DFT results

| formula | symmetry | system | functional | remark | vacuum work function [eV] | experiment |
|---|---|---|---|---|---|---|
| TaAl12 | - | (001) film, about 8 Å thick, with In for the outermost Al | PW91 | - | 3.89 | - |
| AgCu | P4/nmm | (110) surface, 5.9 Å film | r2SCAN meta-GGA | doubtful: the k-mesh, or the interpolation on it, may be too coarse | 4.48 | - |
| bcc Nb (001) surface | - | slab thickness = 4.9 Å | DFT (PBEsol) | - | 3.75 | work function 4.02 eV (bcc, single crystal, (001) face) |
| bcc W (110) surface | - | slab thickness = 11.2 Å | WC | - | 4.84 | work function 5.25 eV (bcc, (110) face, thermionic emission) |
| Ti2NCl | P-6m2 | (11-20) surface, 9.0 Å film | DFT (PBE) | - | 3.40 | - |
| tetragonal WAl4 (110) surface | I4/m | slab thickness = 4.6 Å | DFT (PBE) | - | 3.93 | - |
| monoclinic TaSnSe4 | P2/m | two-dimensional crystal, N = 2 layers | r2SCAN meta-GGA | - | 5.40 | - |
| α-LaC2 (110) surface | - | slab thickness = 5.5 Å | r2SCAN meta-GGA | - | 2.07 | - |
| Mo2GeSi3 | Amm2 | (010) surface, 6.8 Å film | DFT (PBEsol) | - | 4.27 | - |
| HfGa2-type TiAl2 (001) surface | - | slab thickness = 6.0 Å | r2SCAN meta-GGA | - | 4.35 | - |
| orthorhombic TiVGe2Si2 (110) surface | F222 | slab thickness = 6.3 Å | r2SCAN meta-GGA | - | 4.71 | - |
| beta-Co (111) surface | - | slab thickness = 22.0 Å | DFT (PBE) | - | 5.09 | Co (fcc, Fm-3m): work function 5 eV |